First-principles data

Formula; Symmetry; Case; Theory; Remark; Result; experiment
Ag6SnSb; P4/mmm; Ga substituting for Sn, 1 in 4; r²SCAN; doubtful; substitution energy 0.04 eV; -
Au; Im-3m; -; HSE06; -; calculated E_gap 0.00 eV; Au (Fm-3m): band gap = 0 eV (a metal, no gap)
Ag3CuPt8; No. 115; -; EAM (force field); doubtful: the cell and its end members may not have kept one structure; excess enthalpy over a mechanical mixture of Fd-3m Pt2Ag and Fd-3m Pt2Cu 3.551 meV/atom; -
Cr3C2; Cmcm; Mn substituting for Cr (site 1 of 2), 1 in 18; r2SCAN+rVV10; -; substitution energy 0.21 eV; -
NbLiO2; No. 160; (11-20) slab, film thickness 7.2 Å; r²SCAN; -; CBM depth below vacuum 2.67 eV; -
In3Se2; No. 166; S_Se center, site fraction 1/14; r2SCAN+rVV10+SOC; -; density of states N(E) averaged over approximately EF ± 0.4 eV 0.246 states/eV per atom; -
Zr3Ba2O8; No. 12; (110) slab, film thickness 11.5 Å; HSE06; -; "average nearest-neighbor distance 2.103 Å; slab thickness between the outermost nuclei 9.717 Å; minimum interatomic distance 1.878 Å"; -
TaGdNaKO5; No. 129; (100) slab, film thickness 11.3 Å; HSE06; -; maximum spin magnetic moment on a single atom 6.949 Bohr magnetons; -
SrSi2-type BaSi2; -; neutral Ba_i center, supercell of 24 atoms, under silicon-rich conditions; PBEsol; -; defect formation enthalpy ΔHf 4.63 eV; -
SnRh; No. 194; (10-10) slab, film thickness 10.1 Å; r²SCAN; -; work function 4.25 eV; -
Ga4In3As7; No. 1; neutral Ga_In center (site 1 of 3), vs. pure elements, 28 atoms/cell; r²SCAN; -; defect formation enthalpy ΔHf -0.13 eV; -
Zn9Ti2La; No. 12; neutral Vac_Ti center, vs. pure elements, 36 atoms/cell; WC; doubtful: it includes the strain energy of another functional's geometry; defect formation enthalpy ΔHf 2.93 eV; -